crystal & symmetry & case & expt. & theory & V/N [Å³/atom] \\
\hline
Re$_3$B & Cmcm, No. 63 & -0.75% isotropic strain within the (001) plane & unstrained Re3B (Cmcm): volume 12.21 Å³/atom (diffraction) & DFT-r2SCAN & 12.3 \\
Cd$_5$SnS$_5$Se & P3m1, No. 156 & at 0.5 GPa & - & r²SCAN+rVV10 & 26.6 \\
ordered Ga$_{0.25}$Sc$_{0.75}$N & P4/mmm, No. 123 & - & - & DFT-PBE & 11.2 \\
ordered CoGe$_{0.25}$Si$_{0.75}$ & R3, No. 146 & - & - & SevenNet-0 (machine-learned potential) & 11.2 \\